First-principles data

TaMoS₂Se₂ (space group P3m1)
functional: SCAN
DOS within ~0.4 eV of E_F: 0.342 states/eV per atom

Ga₃PAsSb(010) slab (space group Cm), t_film = 4.1 Å
functional: PBE0@PBE
electron affinity: 3.09 eV

wurtzite MgTe (space group P63mc), (11-20) surface, 9.1 Å film
functional: PBEsol
calculated band gap: 2.68 eV
measured: bulk MgTe (β, wurtzite, P63mc): band gap 3.49 eV (direct)

Ga₂AlAs₃ (space group P3m1)
functional: HSE06
calculated minimum direct band gap: 1.357 eV

zinc-blende CdO
functional: MACE-MPA-0 (machine-learned potential)
atomic volume: 17.1 Å³ per atom
measured: CdO (Fm-3m): volume 12.94 Å³/atom (diffraction)

CdSb(001) slab (space group Pbca), t_film = 8.5 Å
functional: r2SCAN
ionization potential (IP): 4.65 eV

BP (space group P6₃/mmc), free-standing 2D crystal, number of layers: 3
functional: r2SCAN+rVV10
effective mass of electrons: 0.06 m_e

PtIr (space group R-3m), (11-20) surface, 5.5 Å film
functional: PBE
DOS within ~0.2 eV of E_F: 1.754 states/eV per atom

InGa₄Sb₅(11-20) slab (space group R3m), t_film = 6.7 Å
functional: PBE
electron affinity: 4.42 eV

PdNiGe₂ (space group Pmn2₁)
functional: PBE
DOS within ~0.2 eV of E_F: 0.290 states/eV per atom

CsLiSO₄ (space group P6₃), Ba_Cs defect, sublattice concentration 1/4
functional: PBE
total magnetic moment per cell: 1 μ_B
largest on-site spin moment: 0.083 μ_B

Au(111) slab (space group Fm-3m), t_film = 11.7 Å
functional: PET-OMAD-S (machine-learned potential)
surface energy: 0.96 J m⁻²
measured: Au (Fm-3m): mean surface energy 1.4 J/m² (solid-vapor)

MgS(10-10) slab (space group P6₃mc), t_film = 10.5 Å
functional: HSE06@PBE
calculated band gap: 1.37 eV

NiAl3 (space group Pnma), (010) surface, 11.0 Å film
functional: r2SCAN
remark: doubtful: it includes the strain energy of another functional's geometry
surface energy: 1.66 J m⁻²

SrTi2B2O7 (space group R32)
functional: PBEsol
a-axis length: 5.101 Å
unit-cell edge length c: 24.95 Å
mass density: 2.808 g/cm3
average nearest-neighbor distance: 1.585 Å
average nearest-neighbor distance around Ti (CN = 4): 1.912 Å

Rb₂SBr₃I₃ (space group R3m), Sr_Rb defect (site 1 of 2), doped with 12.5% strontium
functional: revPBE+D3(BJ)
calculated largest spacing between adjacent energy levels near the Fermi level: 0.349 eV
calculated HOMO-LUMO gap: 0.000 eV

TaNb3Se8 (space group P2/m), neutral Se vacancy (site 3 of 4), 24-atom cell, from the pure elements
functional: r2SCAN
ΔE_f: 2.91 eV

rammelsbergite (NiAs₂) (space group Pnnm)
functional: PBEsol
DOS within ~0.4 eV of E_F: 0.364 states/eV per atom

CoFe(100) slab (space group C2/m), t_film = 16.9 Å
functional: PBE
average nearest-neighbor distance: 2.422 Å
geometric slab thickness excluding atomic radii: 15.55 Å
shortest nearest-neighbor distance: 2.375 Å

Ni₂SSe (space group P4mm)
functional: SevenNet-l3i5 (machine-learned potential)
remark: doubtful: it includes the strain energy of another functional's geometry
formation energy: -0.29 eV/atom

Nb₂AsP (space group Imm2), neutral V_Nb defect (next to 4 As and 2 P), 36-atom supercell at +2% (001) epitaxial strain, {001} in tetragonal indexing
functional: r2SCAN
DOS within ~0.4 eV of E_F: 0.396 states/eV per atom

MgZnO₂(010) slab (space group Pmc2₁), t_film = 5.6 Å
functional: r2SCAN+rVV10
ionization potential (IP): 5.37 eV

Cu2Sb-type MnAlGe (space group P4/nmm), (100) surface, 5.8 Å film
functional: vdW-DF2
work function: 4.47 eV

Al₂GaP₃ (space group Cmc2₁)
functional: PBEsol
alloy formation enthalpy from the P63mc parent compounds GaP and AlP: 2.231 meV/atom